DFT results

CdAl2HfO6 [P-3m1], -1.5% biaxial strain in the (0001) plane by GGA-PBE (remark: without LO-TO splitting) → highest Γ-point phonon frequency 916 cm-1
ordered Mg0.25Cd0.75S0.5Se0.5 [P3m1], with the lattice vectors of MgZn3S2Se2 by GGA-PBEsol (remark: without LO-TO splitting) → highest Γ-point phonon frequency 431 cm-1
PbSi11 [Cm] by GFN1-xTB (tight binding) (remark: without LO-TO splitting) → highest Γ-point phonon frequency 443 cm-1
ZrAg5 [F-43m] by PET-OMat-S (machine-learned potential) (remark: without LO-TO splitting) → highest Γ-point phonon frequency 275 cm-1
Cu2CN2 [I4/mmm], under biaxial strain of -1.5% in the (100) plane by r²SCAN (remark: without LO-TO splitting) → highest Γ-point phonon frequency 2010 cm-1
ordered Mg0.5Cd0.25Zn0.25Se [Cm] by MACE-MPA-0 (machine-learned potential) (remark: without LO-TO splitting) → highest Γ-point phonon frequency 273 cm-1
ordered Sc0.5Al0.5N [P-6m2] by MACE-MPA-0 (machine-learned potential) (remark: without LO-TO splitting) → highest Γ-point phonon frequency 631 cm-1
MgGeN2 [P3m1], +3% biaxial strain in the (0001) plane by GGA-PBEsol (remark: without LO-TO splitting) → highest Γ-point phonon frequency 787 cm-1
Ga6SbBi5 [Cm] by PET-MAD-S 1.6 (machine-learned potential) (remark: without LO-TO splitting) → highest Γ-point phonon frequency 201 cm-1
WMo2 [P-3m1], +3% uniaxial strain parallel to [0001] by EAM (force field) (remark: without LO-TO splitting) → highest Γ-point phonon frequency 255 cm-1
Sc6YN7 [R-3m] by PET-OMAD-S (machine-learned potential) (remark: without LO-TO splitting) → highest Γ-point phonon frequency 650 cm-1
Hf3CN2 [C2/m] by PET-MAD-S 1.6 (machine-learned potential) (remark: without LO-TO splitting) → highest Γ-point phonon frequency 612 cm-1
LaPb2TaO6 [Amm2] by SevenNet-l3i5 (machine-learned potential) (remark: without LO-TO splitting) → highest Γ-point phonon frequency 806 cm-1
KIn2CSb [P4mm] by GGA-PBE (remark: without LO-TO splitting) → highest Γ-point phonon frequency 329 cm-1
LiAg2AsO4 [I-42m] by SevenNet-l3i5 (machine-learned potential) (remark: without LO-TO splitting) → highest Γ-point phonon frequency 715 cm-1
ordered In0.5Ga0.25Al0.25P [P-4m2] by r²SCAN (remark: without LO-TO splitting) → highest Γ-point phonon frequency 431 cm-1
Hg2SeTe [P3m1] by GGA-PBE (remark: without LO-TO splitting) → highest Γ-point phonon frequency 147 cm-1
KAlTe2 [I4/mcm], +2% biaxial strain parallel to (001), zero out-of-plane strain by GGA-PBEsol (remark: without LO-TO splitting) → highest Γ-point phonon frequency 334 cm-1
RhAl3 [Pm-3m] by GGA-PBE (remark: without LO-TO splitting) → highest Γ-point phonon frequency 356 cm-1
In2GaPSb2 [P3m1] by PET-OMAD-S (machine-learned potential) (remark: without LO-TO splitting) → highest Γ-point phonon frequency 301 cm-1
AlAs by TPSS (remark: without LO-TO splitting) → highest Γ-point phonon frequency 349 cm-1; vs observed: highest zone-centre phonon 363 cm⁻¹ (zinc blende, Raman)
ZrGeSiO6 [P2] by SevenNet-l3i5 (machine-learned potential) (remark: without LO-TO splitting) → highest Γ-point phonon frequency 1054 cm-1
MgB2F8 [P-3m1] by SevenNet-0+D3(BJ) (machine-learned potential) (remark: without LO-TO splitting) → highest Γ-point phonon frequency 1171 cm-1
AuMn [Pm-3m], with the lattice vectors of VMn by SevenNet-l3i5 (machine-learned potential) (remark: without LO-TO splitting) → highest Γ-point phonon frequency 326 cm-1
Fe2RuPd2Ni3 [Pmm2] by PET-OMat-S (machine-learned potential) (remark: without LO-TO splitting) → highest Γ-point phonon frequency 251 cm-1
Ge3Si [P63mc], -2.4% biaxial strain in the (0001) plane, other dimensions held by GFN1-xTB (tight binding) (remark: without LO-TO splitting) → highest Γ-point phonon frequency 359 cm-1
NiAs-type PtSb, under biaxial strain of -1% in the (11-20) plane by GGA-PBE (remark: without LO-TO splitting) → highest Γ-point phonon frequency 185 cm-1
HfW2S3Se3, 2D sheet, isotropic in-plane strain of +0.5% by SevenNet-0 (machine-learned potential) (remark: without LO-TO splitting) → highest Γ-point phonon frequency 360 cm-1
HgZnAsI [P3m1], with the lattice vectors of CdZnAsI by PBE+D3(BJ) (remark: without LO-TO splitting) → highest Γ-point phonon frequency 235 cm-1
wurtzite BN, +2% biaxial strain parallel to (10-10), zero out-of-plane strain by GFN1-xTB (tight binding) (remark: without LO-TO splitting) → highest Γ-point phonon frequency 1008 cm-1; vs observed: unstrained BN (hexagonal, AA' stacking, P63/mmc): highest zone-centre phonon 1367 cm⁻¹ (infrared spectroscopy)
ThPd2Si2 [I4/mmm] by r²SCAN (remark: without LO-TO splitting) → highest Γ-point phonon frequency 411 cm-1
WC-type NbN, under biaxial strain of -1.6% in the (10-10) plane by PET-OMat-S (machine-learned potential) (remark: without LO-TO splitting) → highest Γ-point phonon frequency 566 cm-1